DFT results

LiBiS2 in #43, (010) facet by r²SCAN -> surface energy 0.30 J/m²
Mg3In2AlP3Se2S in Pmn21, carriers: holes by HSE06 -> hole mass in HSE06, in the lightest direction 0.19 mₑ, hole mass in HSE06, in the heaviest direction 20.64 mₑ, assured density-of-states mass of the holes in HSE06 1.14 mₑ, complexity factor of the holes in HSE06 4.3, assured complexity factor of the holes in HSE06 3.7, least vertical distance from the holes' band to the next, near its edge, in HSE06 0.20 eV
GaZr2SiTe2 in #115 by r²SCAN -> bulk modulus 40 GPa
Zr2O3 (zirconium sesquioxide) in #115 by r²SCAN -> resistivity times mean free path 44.5 10⁻¹⁶ Ω m², resistivity times mean free path, along the best axis 37.5 10⁻¹⁶ Ω m², resistivity times mean free path, along the worst axis 71.1 10⁻¹⁶ Ω m², spin polarisation of the current, negative for the minority spin 0.00 %
ordered Ba0.5Sr4.5Be2TiN6 in #129 by r²SCAN -> shear modulus 31 GPa, Young's modulus 83 GPa
MnAlSi in #129 by r²SCAN -> net magnetic moment 0.71 μB per atom
ordered AlAs0.25P0.75 in #10 by r²SCAN -> net magnetic moment 0.00 μB per atom
CuBe3AlO5 in #186, (10-11) facet by r2SCAN+U (remark: may be polar) -> surface energy 1.61 J/m²
NaSiBO4 in #82 by r2SCAN+rVV10 -> bulk modulus 105 GPa
Ti24TaN26 in #156 by r²SCAN -> bulk modulus 297 GPa
K4Na4Tl3InAl4F24 in P-42m, (110) surface by band alignment in G0W0 (on r2SCAN's bands) (remark: about 1.3 eV less on a face of like energy) -> ionisation energy by G0W0 at the most stable face 8.06 eV, electron affinity by G0W0 at the most stable face 0.24 eV
inverse spinel cadmium stannate in #74 by r²SCAN -> volume 14.0 Å³ per atom [experimental value: Cd2SnO4 (Pbam): volume = 12.51 Å³/atom (diffraction)]
MnFe3AuN4 in #8 by r²SCAN -> density 7.57 g/cm³, cohesive energy 4.51 eV/atom, states at Fermi level 0.466 per eV per atom
NaCaSbO4 in P4122 by r²SCAN (remark: no self-trapped carrier was found) -> electron self-trapping energy 0.00 eV
rhombohedral indium monoselenide, start: r²SCAN by GW (G₀W₀@r2SCAN) -> calculated band gap 1.43 eV [experimental value: band gap = 1.32 eV (rhombohedral, indirect)]
Ba8Hf6O19(O2) in #1 by HSE06 -> calculated band gap with spin-orbit coupling 4.81 eV
CuV2O6 in P-1 by r2SCAN+U -> volume 12.2 Å³ per atom
LiW4Si9P15 in #36, without spin polarization by r2SCAN+rVV10 -> density 4.47 g/cm³, cohesive energy 4.82 eV/atom
Ca4AgZn3 in #25 by r²SCAN -> net magnetic moment 0.00 μB per atom
Bi3Fe5O12 in Ia-3d by r2SCAN+rVV10 -> shear modulus 61 GPa, Young's modulus 162 GPa
PdPtGa2Al in #156 by r²SCAN -> shear modulus 55 GPa, Young's modulus 148 GPa
(H3O)2(N2O5)(NO3)2 in #5 by r2SCAN+rVV10 -> volume 10.6 Å³ per atom
NaLa4As2Te3 in #166 by r²SCAN -> net magnetic moment 0.00 μB per atom
HfZr4N6 in #12, He at an interstitial site (He_i) by r²SCAN -> binding energy of one added He atom -0.65 eV, volume that one added He atom takes up 1.7 Å³, change of the cell's net moment with one He atom added 0.00 μB